Calculated properties

| Crystal | Symmetry | Case | Theory | Cell volume per atom [Å³ per atom] | expt. |
|---|---|---|---|---|---|
| Ir2Ni2SiGe3 | Pm | - | DFT-PBEsol | 14.0 | - |
| Mg2GeZnS4 | P4mm | - | DFT-PBEsol | 17.5 | - |
| CuZr | Cm | - | PET-OMat-S (machine-learned potential) | 17.5 | - |
| Pb2CdSe3 | P-3m1 | - | DFT-PBE | 27.8 | - |
| ordered Sn0.2Si0.8C | I-4m2 | - | DFT (r2SCAN) | 11.4 | - |
| ordered SnS0.5Se0.5 | R-3m | - | DFT-PBE | 26.6 | - |
| ordered Sr0.5Ca0.5TaO3 | I-42m | - | DFT (r2SCAN) | 12.7 | - |
| La2YAl3O9 | P-3m1 | -0.8% uniaxial strain parallel to [11-20] | SevenNet-l3i5 (machine-learned potential) | 10.8 | - |
| Ag | Fm-3m | - | DFT-PBEsol | 16.6 | volume = 17.05 Å³/atom (293 K, diffraction) |
| RbFe2S3 | Cmcm | +0.8% uniaxial strain parallel to [100] | MACE-MPA-0 (machine-learned potential) | 22.2 | unstrained RbFe2S3 (Cmcm): volume = 23.52 Å³/atom (diffraction) |
| RbNiMn3O8 | C2/m | - | PBE+U | 15.7 | - |
| La2ScAlO6 | I4/m | +1% biaxial strain in the (100) plane | DFT-PBEsol | 12.0 | - |